Calculated properties

- MnPt in P4/mmm: vdW-DF-cx Mn spin magnetic moment m<sub>s</sub> 3.59 μB; vs experiment: ordered moment = 4.3 μB (powder, for Mn, 295 K, neutron diffraction)
- BaMnO3 in P63mc: DFT (PBE) Mn spin magnetic moment m<sub>s</sub> 2.21 μB; vs experiment: BaMnO3 (P63/mmc): ordered moment = 1.31 μB (for Mn, 1.7 K, neutron powder diffraction)
- BaMn<sub>2</sub>As<sub>2</sub> in I4/mmm: vdW-DF3-opt2 Mn spin magnetic moment m<sub>s</sub> 3.22 μB; vs experiment: ordered moment = 3.88 μB (tetragonal ThCr2Si2-type, for Mn, 10 K, neutron powder diffraction)
- half-Heusler MnIrSn: B3LYP Mn spin magnetic moment m<sub>s</sub> 4.14 μB
- rutile-type MnF<sub>2</sub>: HSE06 hybrid DFT Mn spin magnetic moment m<sub>s</sub> 4.28 μB; vs experiment: ordered moment = 4.98 μB (rutile, for Mn, extrapolated to 0 K)
- Mn<sub>2</sub>ZnAs<sub>2</sub> in P-3m1: revPBE+D3 (remark: D3 may have made this false) Mn spin magnetic moment m<sub>s</sub> 3.37 μB
- Mn<sub>3</sub>Sn in P6<sub>3</sub>/mmc: AM05 Mn spin magnetic moment m<sub>s</sub> 1.81 μB; vs experiment: ordered moment = 3 μB (hexagonal, AB-stacked breathing kagome, for Mn, neutron diffraction)
- cubic MnV<sub>2</sub>O<sub>4</sub>: B3LYP Mn spin magnetic moment m<sub>s</sub> 4.02 μB, V spin magnetic moment m<sub>s</sub> 1.56 μB; vs experiment: ordered moment = 4.2 μB (for Mn, roughly, at 5 K, by neutron diffraction, on a powder), ordered moment = 1.3 μB (for V, roughly, at 5 K, by neutron diffraction, on a powder)